First-principles data

[DFT (PBEsol)] ZnS in No. 186, -0.75% uniaxial strain along [0001]: strain energy Es = 0.490 meV atom⁻¹, axial stress under uniaxial loading (tensile positive) = -0.869 GPa
[MEAM (force field)] MnFeCoNi5 in Pmm2, +1% biaxial strain in the (001) plane: strain energy Es = 1.681 meV atom⁻¹, average in-plane stress (σxx + σyy)/2 (tensile > 0) = 2.349 GPa
[rVV10] Ga2TeSe in No. 187, at 1 GPa (remark: without LO-TO splitting): highest phonon wavenumber at q = 0 (without LO–TO splitting) = 281 1/cm
[EAM (force field)] AuCu6 in R-3m, -1.5% uniaxial strain along [0001], other dimensions held: strain energy Es = 2.232 meV atom⁻¹, axial stress under uniaxial loading (tensile positive) = -3.754 GPa
[DFT (PBE)] SnGeSiN4 in No. 6, +3.6% shear strain between [010] and [001]: conduction-band effective mass = 0.26 m0
[DFT (PBEsol)] Te2MoO9 in No. 65: volumetric mass density = 4.691 g/cm3, average distance from each atom to its closest neighbor = 1.900 Å, a = 7.257 Å, b lattice parameter = 12.73 Å, cell parameter along the c axis = 3.795 Å, average Te-site bond length (6 nearest neighbors) = 1.913 Å
[DFT (PBE)] Sr2ZrPbO6 in P4/mmm, on the lattice of Sr2TiPbO6: average distance from each atom to its closest neighbor = 2.217 Å, average Zr-site bond length (6 nearest neighbors) = 2.048 Å
[PBE+D3(BJ)] WVS4 in No. 164: formation energy per atom = -0.98 eV per atom
[DFT (PBE)] CsCl-type CoTi: density of electronic states g(E) within roughly 0.2 eV on either side of the Fermi level = 0.893 states/eV per atom, avg. Fermi velocity vF = 3.474 10⁵ m/s, spin polarization near EF = 44.05 %, polycrystalline shear modulus in the Voigt-Reuss-Hill approximation = 68.95 GPa, Young's modulus (Voigt–Reuss–Hill average) = 181.7 GPa, elastic stiffness constant C11 = 259.1 GPa [lab value: shear modulus 54 GPa, Young's modulus 143 GPa, C11 203 GPa (rectangular parallelepiped resonance)]
[HSEsol] HfWO5 in No. 107, on the lattice of TiWO5: theoretical direct gap Eg,dir = 3.043 eV
[revPBE] PbCaTi2O6 in I-42m: theoretical band gap Eg = 1.92 eV
[MEAM (force field)] Fe2CoNi5 in No. 47: polycrystalline shear modulus in the Voigt-Reuss-Hill approximation = 91.93 GPa, Young's modulus (Voigt–Reuss–Hill average) = 237.6 GPa
[HSE06@PBE] ZnSnCl6 in No. 148: theoretical direct gap Eg,dir = 2.821 eV
[DFT (PBEsol)] HgZn2S3 in No. 156: conduction-band effective mass = 0.10 m0
[SevenNet-0 (machine-learned potential)] ZrTi3O8 in P-4m2, at 4 GPa: V/N = 12.3 Å^3/atom
[LAK] ZrTiS6, 2D form, +3% biaxial strain in its plane (remark: doubtful): valence band maximum below the vacuum level = 6.26 eV